Simulation summary

## O7Ru2Ti in P2_1/c, No. 14
r2SCAN+rVV10 results
mean atomic volume: 10.4 A^3/atom

## Ta5CN4 in P-6m2
DFT (r2SCAN) results
mean atomic volume: 10.9 A^3/atom

## CrNb2O6 in P4_2/mnm, No. 136
r2SCAN+U results
mean atomic volume: 11.2 A^3/atom

## 4H-strontium manganite in P6_3/mmc, No. 194
r2SCANh results
mean atomic volume: 11.5 A^3/atom
expt.: volume = 11.64 Å³/atom (diffraction)

## L11 silver antimony telluride
r2SCAN+rVV10 results
mean atomic volume: 27.8 A^3/atom
expt.: AgSbTe2 (P4/mmm): volume = 27.91 Å³/atom (293 K, diffraction)

## GeSe4Te in P1, No. 1
r2SCAN+rVV10 results
mean atomic volume: 31.1 A^3/atom

## CuLi2O4V in Pmn2_1, No. 31
r2SCAN+U results
mean atomic volume: 10.8 A^3/atom

## BaCoGaN2 in R-3m, No. 166
DFT (r2SCAN) results
mean atomic volume: 18.2 A^3/atom

## BrSbTe in Pnma, No. 62
r2SCAN+rVV10 results
mean atomic volume: 32.8 A^3/atom

## Be3N4W in I-42m, No. 121
DFT (r2SCAN) results
mean atomic volume: 8.9 A^3/atom

## O4Pb2Ti in P4/nmm, No. 129
r2SCAN+rVV10 results
mean atomic volume: 16.9 A^3/atom

## AsC5Mn2Ti4 in P6_3/mmc, No. 194
DFT (PBEsol) results
mean atomic volume: 10.1 A^3/atom

## KMoO2 in P-1, No. 2
DFT (r2SCAN) results
mean atomic volume: 13.0 A^3/atom

## GeTa4 in P1, No. 1
DFT (r2SCAN) results
mean atomic volume: 17.5 A^3/atom

## Cu3FeO6 in Ia-3
r2SCAN+U results
mean atomic volume: 10.1 A^3/atom

## Mn2AlSn3Si3 in I4/mmm
DFT (r2SCAN) results
mean atomic volume: 17.5 A^3/atom

## BrCuHO in P2_1/c, No. 14
r2SCAN+rVV10 results
mean atomic volume: 13.8 A^3/atom

## Li2Mn5Al3 in R-3m
DFT (r2SCAN) results
mean atomic volume: 14.3 A^3/atom

## Ga3Ge5Zn2 in P-3m1, No. 164
DFT (PBEsol) results
mean atomic volume: 20.9 A^3/atom

## cubic perovskite CuLaO3
r2SCAN+U results
mean atomic volume: 11.4 A^3/atom
expt.: CuLaO3 (P4/mmm): volume = 11.59 Å³/atom (diffraction)

## Cu2VO3 in C2/m
r2SCAN+U results
mean atomic volume: 11.2 A^3/atom

## Hf2O6Si in P2/c, No. 13
DFT (r2SCAN) results
mean atomic volume: 11.8 A^3/atom

## GaMoNbO7 in Cc, No. 9
r2SCAN+rVV10 results
mean atomic volume: 11.3 A^3/atom

## Al2TaO5 in P1
DFT (r2SCAN) results
mean atomic volume: 9.6 A^3/atom